{"compound": "CrN (chromium nitride)", "space_group": "I4/mmm, tetragonal", "method": "SCAN", "remark": "doubtful", "density of states within about 0.4 eV of the Fermi level [states/eV per atom]": 0.071}
{"compound": "Ta4GaTe4Se4", "space_group": "F-43m, cubic", "method": "PET-MAD-S 1.6 (machine-learned potential)", "volume [Å³/atom]": 25.6, "lab value": "volume 24.51 Å³/atom (295 K, diffraction)"}
{"compound": "Pb2CGe", "space_group": "P3m1", "method": "PBE+D3(BJ)", "density of states within about 0.2 eV of the Fermi level [states/eV per atom]": 0.307}
{"compound": "GaAl5As6 (gallium aluminum arsenide)", "space_group": "Cm, monoclinic", "system": "uniaxially strained by +2% along [100], zero transverse strain", "method": "PBE", "calculated band gap [eV]": 1.01}
{"compound": "NbTi3C4 (niobium titanium carbide)", "space_group": "R-3m, rhombohedral", "system": "(0001)-plane biaxial strain: +2%", "method": "MACE-MPA-0 (machine-learned potential)", "volume [Å³/atom]": 10.8}
{"compound": "CdHgS2 (cadmium mercury sulfide)", "space_group": "P-4m2, tetragonal", "system": "biaxially strained by -2.25% in the (001) plane, cell otherwise fixed", "method": "Stillinger-Weber (force field)", "lowest optical phonon at the zone centre (negative if imaginary) [cm⁻¹]": 104.1}
{"compound": "rock-salt InSe", "method": "revPBE+D3(BJ)", "volume [Å³/atom]": 24.5}
{"compound": "NaMgP (sodium magnesium phosphide)", "space_group": "P63mc, hexagonal", "system": "biaxially strained by +2.25% in the (0001) plane, cell otherwise fixed", "method": "LDA", "lowest optical phonon at the zone centre (negative if imaginary) [cm⁻¹]": 63.82}